Simulation summary

compound; symmetry; functional; cell volume per atom [Å³ per atom]; experiment
RbTaNb12O33; Pmmm; DFT (r2SCAN); 15; -
omeiite (OsAs2); Pnnm, No. 58; DFT (r2SCAN); 17; volume = 16.66 Å³/atom (298 K, diffraction)
Y2Mg3ONSe3Br; P21/m, No. 11; r²SCAN+rVV10; 20; -
NaCaPr6Ni16In16; C2/m; DFT (PBEsol); 20; -
GeSi2; Pbam, No. 55; r²SCAN+rVV10; 21; -
YFe11Al; P4/nmm, No. 129; DFT (r2SCAN); 14; -
BiAlO3; R-3, No. 148; vdW-DF3-opt2; 14; -
LiRa2PO2N2; Cmc21, No. 36; r²SCAN+rVV10; 16; -
BiSbTeSe2; R3m, No. 160; r²SCAN+rVV10; 30; -
Sr3V5O12; Ia-3d, No. 230; r²SCAN+U; 13; -
Li8Ge2TeSe7; Pm, No. 6; r²SCAN+rVV10; 23; -
TiNbInB3; P-3m1, No. 164; DFT (r2SCAN); 12; -
W3TeF16; P1, No. 1; r²SCAN+rVV10; 16; -
LaVO3; Pnma, No. 62; hybrid DFT (HSE06); 12; volume = 12.11 Å³/atom (diffraction)
Co7AuAs16O48; C2/m; hybrid DFT (HSE06); 10; -
V9Hg2B16; R-3m, No. 166; DFT (r2SCAN); 9; -